Simulation summary

At the GW (G0W0 from PBE) level, zinc-blende tin monocarbide shows a theoretical E_g^dir of 1.131 eV.

At the GFN1-xTB (tight binding) level, W3MoS8 (space group P-6m2, no. 187) (+1.2% biaxial strain in the (0001) plane) shows a conduction-band effective mass of 0.83 mₑ.

According to DFT-PBEsol, Cd4TeSSe2 (space group P3m1) has a mean atomic volume of 28.5 Å3/atom.

At the DFT-HSE06 level, SiO2 (space group C2/c) shows a theoretical energy gap of 7.47 eV. In experiments on SiO2 (quartz, P3121), the band gap is 9.0 eV (approximate).

According to DFT (LDA), AgInCl4 (space group C2/m, no. 12) has a B_0 of 24 GPa.

At the PET-OMat-S (machine-learned potential) level, MoCSi (space group I4mm, no. 107) (-0.8% biaxial strain in the (001) plane) shows a mean atomic volume of 12.2 Å3/atom.

According to DFT-PBEsol, zirconium titanate (space group C2/m, no. 12) (+2.4% uniaxial strain along [010]) (remark: doubtful) has a directional harmonic mean hole mass ⟨1/m_h*⟩⁻¹ of 2.774 mₑ.

According to DFT-PBE, AuZn2Sn2 (space group Ccc2) (-0.75% uniaxial strain along [010]) has a density of states within about 0.2 eV of the Fermi energy of 0.406 states/eV per atom and a σ_uniaxial (tensile > 0) of -0.331 GPa.

According to DFT-PBEsol, B2 ScCd (space group Pm-3m) has a density of states within about 0.2 eV of the Fermi energy of 1.054 states/eV per atom, a Fermi-surface average of v_F of 3.301 10⁵ m/s, a direction-averaged Drude plasma frequency of 4.167 eV and a product of resistivity and electron mean free path, averaged over directions of 11.23 10⁻¹⁶ Ω m².

According to r2SCAN+rVV10, Ti3Ag5 (space group P4/mmm, no. 123) (remark: doubtful: it includes the strain energy of another functional's geometry) has a formation energy from the elements of 0.07 eV per atom.

At the TPSS level, RuRhAl2 (space group P4/mmm, no. 123) (+2% uniaxial strain along [110], other dimensions held) shows a density of states within about 0.2 eV of the Fermi energy of 0.436 states/eV per atom and a Fermi-surface average of v_F of 5.147 10⁵ m/s.

According to DFT-PBE, CoAuCu (space group P3m1, no. 156) has a mean atomic volume of 14.0 Å3/atom.

At the GW (G0W0 from PBEsol) level, MgHgS2 (space group R3m) shows a theoretical E_g^dir of 1.456 eV.

According to PET-OMAD-S (machine-learned potential), ZrTiN2 (space group P4/mmm, no. 123) (-2.4% biaxial strain in the (001) plane) has a ΔE vs. the undeformed cell of 26.41 meV atom⁻¹ and a mean in-plane normal stress in the tension-positive convention of -17.53 GPa.

According to PBE+D3(BJ), HfSnS3Se (space group Cm) (-2% biaxial strain in the (001) plane) (remark: doubtful) has a density of states within about 0.2 eV of the Fermi energy of 0.134 states/eV per atom.

According to r2SCAN+rVV10, a two-dimensional (2D) nanosheet of Sn3GeSe4 (remark: doubtful) has an EA of 3.55 eV.

At the DFT-PBEsol level, W5GeSi9 (space group Imm2, no. 44) (-2.4% uniaxial strain along [010]) shows a mean atomic volume of 13.4 Å3/atom.

According to DFT (LDA), rubidium bromide (space group Pm-3m, no. 221) (+2% biaxial strain in the (001) plane, other dimensions held) (remark: without LO-TO splitting) has an ω_max(Γ) of 79 cm^-1. Experiment gives RbBr (Fm-3m) a highest zone-centre phonon of 88 cm⁻¹ (film, far-infrared transmission).

According to DFT-PBEsol, CaCl2-type platinum(IV) oxide (+2.4% biaxial strain in the (001) plane) has a mean atomic volume of 10.9 Å3/atom.

At the DFT-PBE level, wurtzite magnesium telluride shows a mean atomic volume of 34.5 Å3/atom. When it is measured, the volume is 33.00 Å³/atom (diffraction).

At the MACE-MPA-0 (machine-learned potential) level, InOH (space group Fddd, no. 70) shows a mean atomic volume of 12.5 Å3/atom.

According to B3LYP, löllingite-type ruthenium diarsenide has a theoretical E_g^dir of 1.801 eV.

At the DFT-PBEsol level, AlAg3 (space group Pm-3m, no. 221) shows a density of states within about 0.2 eV of the Fermi energy of 0.291 states/eV per atom and a Fermi-surface average of v_F of 12.03 10⁵ m/s.

At the DFT-PBEsol level, Ag3Cu3Sn2 (space group Pmm2, no. 25) (-1.5% biaxial strain in the (001) plane) shows a first-shell Cu bond distance (max.) of 3.044 Å and a (001) out-of-plane strain of 2.541 %.

According to DFT-PBE, beta-moly disilicide (space group P6222, no. 180) (+2% biaxial strain in the (0001) plane) has a lattice constant a of 4.710 Å, a lattice parameter c of 6.538 Å, a theoretical density of 6.033 g cm⁻³, an avg. NN distance r_NN of 2.563 Å, a shortest Si nearest-neighbour distance of 2.556 Å and a first-shell Si bond distance (max.) of 2.743 Å. Experimentally, unstrained MoSi2 (C40, hexagonal, P6222) has a density of 6.29 g/cm³ (X-ray). Experimentally, unstrained MoSi2 (P6422) has a = 4.64 Å.

According to DFT-PBEsol, Ti2SiGe (space group C2/m, no. 12) (-1.2% biaxial strain in the (010) plane) has a density of states within about 0.2 eV of the Fermi energy of 0.503 states/eV per atom, a ΔE vs. the undeformed cell of 2.989 meV atom⁻¹ and a mean in-plane normal stress in the tension-positive convention of -2.623 GPa.

According to SevenNet-0 (machine-learned potential), MgZn2CdO4 (space group Pm, no. 6) has a mean atomic volume of 13.4 Å3/atom.

At the DFT-PBEsol level, HgZnSTe (space group P3m1, no. 156) shows a mean atomic volume of 26.4 Å3/atom.

At the DFT-PBE level, In4GaPAs4 (space group I-4m2, no. 119) shows a formation energy from the elements of -0.26 eV per atom.

At the PET-OMat-S (machine-learned potential) level, BaYbPBr (space group R3m, no. 160) (-3.6% uniaxial strain along [0001], other dimensions held) (remark: doubtful: it relaxed to a cell whose proportions differ from the given one's by over 8%) shows a ΔE vs. the undeformed cell of 4.940 meV atom⁻¹ and a σ_uniaxial (tensile > 0) of -1.640 GPa.

At the GFN1-xTB (tight binding) level, α-Sn (space group Fd-3m) (+1% biaxial strain in the (001) plane) shows a mean atomic volume of 34.7 Å3/atom. When unstrained Sn (Fd-3m) is measured, the volume is 34.19 Å³/atom (diffraction).

According to DFT-PBEsol, PdMg3 (space group Pm-3m, no. 221) has a mean atomic volume of 17.9 Å3/atom. When PdMg3 (P63cm) is measured, the volume is 19.39 Å³/atom (293 K, diffraction).